DFT results

## lithium bismuth fluoride LiBiF4 (space group P21/c)
r2SCAN results
volume: 14 Å³/atom
experiment: LiBiF4 (I41/a): volume = 13.25 Å³/atom (diffraction)

## Ag3PS4 (space group I-42m)
r2SCAN results
remark: without LO-TO splitting
highest zone-center phonon: 488 cm-1

## nickel tantalum telluride Ni2TaTe3 (space group P21/m)
r2SCAN+rVV10 results
density: 8.28 g/cm³
cohesive energy: 4.66 eV/atom
states at Fermi level: 0.375 per eV per atom

## lithium copper sulfide LiCu3S8 (space group P-4)
r2SCAN results
remark: only rough, in a semimetal
ratio of the second-greatest to the greatest of the three principal plasma energies: 1

## Cl4 O1 Pa1 Tl1 (space group C2/m)
r2SCAN+rVV10 results
volume: 26 Å³/atom

## CsBeInF4 (space group Pnma)
HSE06 results
theoretical band gap: 5.1 eV

## NbV2 (space group Fd-3m)
r2SCAN results
volume: 15 Å³/atom

## cesium niobium tin iodide Cs2Nb3Sn5I (space group P-6m2)
r2SCAN results
volume: 38 Å³/atom

## palladium lead sulfide Pd3Pb2S2 (space group I213)
r2SCAN results
volume: 21 Å³/atom

## rubidium thallium silver chloride Rb2TlAgCl6 (space group Fm-3m)
r2SCAN+rVV10 results
density: 4.07 g/cm³
energy above competing phases: 10 meV/atom
cohesive energy: 3.00 eV/atom
states at Fermi level: 0.03 per eV per atom

## barium lanthanum cadmium selenide Ba3La8CdSe16 (space group P-4)
r2SCAN+rVV10 results
formation energy: -2.2 eV/atom

## F2 O8 P3 Sc1 (space group P1)
r2SCAN, of the electrons alone, at long wavelengths results
refractive index: 1.558
birefringence: 0.046